Computed values

Crystal, Space group, Case, Functional, Result, experiment
MgFeP4O12, C2/c, at 600 K, r2SCAN+U, median free path (heat carriers) 4.5 nm; median lifetime (heat carriers) 1.8 ps, -
Sc2NiOs3 intermetallic, "R-3m, #166", 189Os Mössbauer parameters, DFT-r2SCAN, quadrupole coupling (Os) -13.35 mm/s; field gradient Vzz (Os) -18.7 ×10²¹ V/m²; field gradient's asymmetry (Os) 0.79, -
Bi2Se3/PtSe2 van der Waals heterostructure, -, -, r2SCAN+rVV10 with HSE06 band edges, electron barrier from the lower sheet into the upper -1.329 eV, -
Ce4O4Se3, "Amm2, #38", -, DFT-HSE06, calculated band gap 1.7 eV, "optical gap = 1.7 eV (powder, diffuse reflectance)"
vanadium iron aluminum silicide (VFe4AlSi2), "R-3m, #166", -, HSE06 + SOC, undoped Seebeck coefficient with scattering by density of states (900 K) 780 μV/K, -
Ti3CrIr2, P4/mmm, -, DFT-r2SCAN, field gradient Vzz (Ir) -12.9 ×10²¹ V/m²; field gradient's asymmetry (Ir) 0.00, -
Ba12As5N2, "C2/m, #12", -, r2SCAN+rVV10, volume 38 Å³/atom, -
CaAu4Al3 intermetallic, "P4/mmm, #123", -, DFT-r2SCAN, field gradient Vzz (Au) -6.68 ×10²¹ V/m²; field gradient's asymmetry (Au) 0.14, -
Sc3Co2, C2/m, -, DFT-r2SCAN, magnon bandwidth 434 meV; fastest magnon speed 50 km/s, -
IrIn4S2, C2/m, -, r2SCAN+rVV10, field gradient Vzz (Ir) -28.6 ×10²¹ V/m²; field gradient's asymmetry (Ir) 0.18; quadrupole coupling size (Ir) 563 MHz; highest NQR line (Ir) 283 MHz, -
HfRhAuZn, I-4m2, -, DFT-r2SCAN, field gradient Vzz (Au) -1.64 ×10²¹ V/m²; field gradient's asymmetry (Au) 0.00; quadrupole coupling size (Au) 21.7 MHz; highest NQR line (Au) 10.9 MHz, -
BaIr4In2Sn4 intermetallic, "I-42m, #121", 193Ir Mössbauer parameters, DFT-r2SCAN, quadrupole splitting (Ir) -1.69 mm/s; field gradient Vzz (Ir) -10.7 ×10²¹ V/m²; field gradient's asymmetry (Ir) 0.38, -